First-principles data

1. Pd4Cu3 (C2/m), (20-3) surface: DFT-r2SCAN surface energy γ 1.55 J/m2
2. Sr16V12O39 (P1): DFT-r2SCAN calculated energy band gap 0.00 eV
3. Ba$_2$CuO$_2$Cl (R$\bar{3}$m): DFT-r2SCAN magnetization M 0.00 μB/atom
4. Lu$_3$HfN$_4$ (Cmmm), neutral vacant N site: DFT-r2SCAN change in total supercell magnetisation on introducing a vacancy 0.00 μB
5. Cd2FeI6 (P-31m): r2SCAN+rVV10 shear elastic modulus 9 GPa, Young modulus 24 GPa
6. Li$_3$YPt$_2$ (P$\bar{3}$m1): DFT-r2SCAN shear elastic modulus 25 GPa, Young modulus 68 GPa
7. Ag$_{16}$Cu$_8$RuP$_7$Se$_{32}$ (P1): DFT-r2SCAN calculated energy band gap 0.15 eV
8. Be$_2$SeS (P$\bar{4}$m2): r2SCANh volume 15.7 Å³ per atom
9. TlSrVO$_4$ (P2$_1$2$_1$2$_1$): DFT-r2SCAN shear elastic modulus 32 GPa, Young modulus 82 GPa
10. Bi$_3$SeCl$_7$ (P3m1): DFT-HSE06 calculated E$_g$ (direct) 3.56 eV, calculated fundamental gap including spin–orbit effects 2.42 eV
11. Sr$_3$CaSi$_2$O$_8$ (C2/c): DFT-HSE06 calculated E$_g$ (direct) 6.36 eV
12. low-temperature monoclinic bismuth orthophosphate: DFT-r2SCAN magnetization M 0.00 μB/atom
13. La$_3$Zr$_5$N$_8$ (R$\bar{3}$m): DFT-r2SCAN crystal density 7.28 g/cc, formation energy with respect to competing phases 71 meV/atom, E$_{coh}$ per atom 6.65 eV atom⁻¹, density of states at the Fermi level 0.24 per eV per atom
14. TiNb$_5$C$_4$ (C2/m): DFT-r2SCAN enthalpy of formation -0.66 eV atom⁻¹
15. CdZn$_4$Se$_5$ (I$\bar{4}$m2): DFT-HSE06 calculated energy band gap 2.06 eV [measured: Cd0.2Zn0.8Se (alloy, zincblende, F-43m): band gap = 2.37 eV (film, 300 K, spectroscopic ellipsometry)]
16. monoclinic tricobalt tetraselenide: DFT-r2SCAN highest magnetic moment on any atom 2.09 μB, magnetic polarization J 0.00 T, absolute DOS spin polarization at E$_F$ 0.00 %, energy gain of the FM state over the most stable alternative spin configuration -74 meV per magnetic atom